PBE+U run on rhombohedral Co2Fe3AlO8 [R3m] finished: volume = 10.8 Å³ per atom
r2SCAN run on orthorhombic Rb3AuSn4 [Pmmn] finished: volume = 39.8 Å³ per atom
HSE06 run on hexagonal Ca2CuZn2Sb3 [P6_3mc] finished: volume = 25.3 Å³ per atom
r2SCAN+D4 run on orthorhombic P2S8 [C222_1] finished: volume = 25.5 Å³ per atom
PBE0 run on tetragonal MgMn(HF2)2F2 [P4/mnc] finished: volume = 12.2 Å³ per atom
PBE run on monoclinic Li2ZrS3 [C2/m] finished: volume = 18.1 Å³ per atom
r2SCAN+rVV10 run on double perovskite Bi2FeCrO6 finished: volume = 12.0 Å³ per atom
r2SCAN+rVV10 run on KNi3Be2Sb2 [R-3m] finished: volume = 16.8 Å³ per atom
PBE run on orthorhombic Zr2TaC3 [Immm] finished: volume = 12.3 Å³ per atom
r2SCAN0 run on cubic Rb2NaTmCl6 [Fm-3m] finished: volume = 29.3 Å³ per atom [measured: Rb2NaTmCl6 (P4/nbm): volume = 29.38 Å³/atom (diffraction)]
HSEsol run on tetragonal Zn4AsPI2 [I-4] finished: volume = 25.9 Å³ per atom
HSE06 run on NaBF4 [I-42m] finished: volume = 12.2 Å³ per atom [measured: NaBF4 (Cmcm): volume = 12.11 Å³/atom (diffraction)]
r2SCAN run on ZnIr2Te4 [Fd-3m] finished: volume = 25.4 Å³ per atom
r2SCAN+rVV10 run on rhombohedral Rb2CuInBr6 [R-3] finished: volume = 29.7 Å³ per atom
PBE run on trigonal AlHfTaO6 [P-31c] finished: volume = 11.0 Å³ per atom
r2SCAN+rVV10 run on tetragonal Eu2TiO4 [I4/mmm] finished: volume = 13.1 Å³ per atom
PBE run on tetragonal Li8MgGe [P4/n] finished: volume = 17.6 Å³ per atom
PBE run on monoclinic Na3NiMn2O6 [C2] finished: volume = 10.5 Å³ per atom
PBE run on cubic CrPt3 [Pm-3n] finished: volume = 15.6 Å³ per atom [measured: CrPt3 (Pm-3m): volume = 14.52 Å³/atom (diffraction)]
r2SCAN run on orthorhombic Be2B2O5 [Ima2] finished: volume = 8.3 Å³ per atom
r2SCAN+rVV10 run on Cs2PdSb2 [Cmcm] finished: volume = 38.4 Å³ per atom
HSE06 run on trigonal Rb2TeO3 [P-3m1] finished: volume = 23.9 Å³ per atom [measured: Rb2TeO3 (C2/m): volume = 22.73 Å³/atom (diffraction)]
r2SCAN run on orthorhombic MgZnSi2P4 [P222_1] finished: volume = 19.9 Å³ per atom
r2SCAN run on rhombohedral KCrTe2 [R3m] finished: volume = 29.7 Å³ per atom